TiIrAl5 [P4/mmm] | PBEsol (remark: without LO-TO splitting) | top zone-centre optical mode: 368 cm^-1
cadmium yttrium carbide CdY₃C [Pm-3m, #221] | MACE-MPA-0 (machine-learned potential) | mean atomic volume: 23.8 Å³ per atom
MnRh₂Al₃ intermetallic [P4/mmm, #123], ε_biax = -0.75% in the (001) plane | HSE06 | lowest ω_opt(Γ) (< 0 if imaginary): 112.9 cm^-1
AuAgSn₄ intermetallic [P2/m, #10] | optB86b-vdW | DOS within ~0.2 eV of EF: 0.448 states/eV per atom
delafossite copper gallium oxide [R-3m, #166], -0.8% strain applied along the [0001] axis | MACE-MPA-0 (machine-learned potential) | mean atomic volume: 11.4 Å³ per atom; vs experiment: unstrained CuGaO2 (R-3m): volume 11.32 Å³/atom (diffraction)
SrZrAs₂O₈ [C2/m, #12] | optB88-vdW (remark: doubtful) | conduction-band effective mass: 0.99 m0
Nb₂BC [Amm2, #38] | r2SCAN+rVV10 | DOS within ~0.2 eV of EF: 0.367 states/eV per atom | mean magnitude of the group velocity on the Fermi surface: 6.433 10⁵ m/s
argon (Ar) [Pm-3n, #223], at 1.5 GPa | RS-DDH | calculated energy band gap: 13.52 eV; vs experiment: Ar (Fm-3m) at ambient pressure: band gap 14.16 eV (limit of the j=3/2 exciton series)
cesium sodium arsenide Cs₃Na₃As₂ [R-3m, #166] | LDA | mean atomic volume: 36.5 Å³ per atom
scheelite-type strontium molybdate | WC (remark: doubtful: it includes the strain energy of another functional's geometry) | ΔHf: -2.61 eV/atom; vs experiment: formation enthalpy -1561.1 kJ/mol (298 K)
zinc-blende BP [F-43m], +4.5% shear strain between [001] and [110] | PBEsol | static εr: 9.5; vs experiment: unstrained BP (F-43m): static permittivity 11
calcium fluoride (CaF₂) [Pnma, #62] | PBEsol | mean atomic volume: 12.2 Å³ per atom; vs experiment: CaF2 (Fm-3m): volume 13.59 Å³/atom (diffraction)
Ga2TeS5 [P1] | r2SCAN | highest zone-center phonon frequency of the computed cell: 399.2 cm^-1
cadmium telluride (CdTe) [P4₂/mnm, #136] | PBEsol | highest zone-center phonon frequency of the computed cell: 159.7 cm^-1
RuPdZnGa intermetallic [F-43m, #216] | mBEEF | DOS within ~0.2 eV of EF: 0.309 states/eV per atom | mean magnitude of the group velocity on the Fermi surface: 7.106 10⁵ m/s
sodium peroxide (NaO) [P6₃/mmc, #194] | LDA (remark: without LO-TO splitting) | top zone-centre optical mode: 810 cm^-1; vs experiment: NaO (P-62m): highest zone-centre phonon 794 cm⁻¹ (powder, Raman)
calcium platinum germanide CaPtGe [Imm2, #44], at 3 GPa | HSE06 | mean atomic volume: 19.2 Å³ per atom; vs experiment: CaPtGe (Pnma) at ambient pressure: volume 19.59 Å³/atom (diffraction)
Y₂RhAuAl₄ intermetallic [Amm2, #38] | HISS+SOC | calculated energy band gap: 0.00 eV
TaMoAs2 [Imm2], +1% biaxial strain in the (100) plane | r2SCAN | DOS within ~0.2 eV of EF: 0.345 states/eV per atom | mean magnitude of the group velocity on the Fermi surface: 4.768 10⁵ m/s | Drude ħω_p (rms average over x, y and z): 3.599 eV | ⟨ρλ⟩ (orientational average): 19.42 10⁻¹⁶ Ω m² | strain-induced change in total energy: 3.275 meV per atom | mean in-plane stress (negative in compression): 3.110 GPa
CsCu₂Cl₂I [P2₁/m, #11] | r2SCAN | mean atomic volume: 29.0 Å³ per atom
Si₂Sb₂Te₃Se₃ [P1, #1] | optPBE-vdW | mean atomic volume: 31.1 Å³ per atom
barium strontium telluride BaSrTe₂ [R3m, #160] | MACE-MPA-0 (machine-learned potential) | ΔHf: -1.73 eV/atom
IrAgCu₂ intermetallic [P4/mmm, #123], at 2.5 GPa | HISS | mean atomic volume: 13.6 Å³ per atom
AgCu2Sn4 [R-3m] | r2SCAN | mean atomic volume: 21.4 Å³ per atom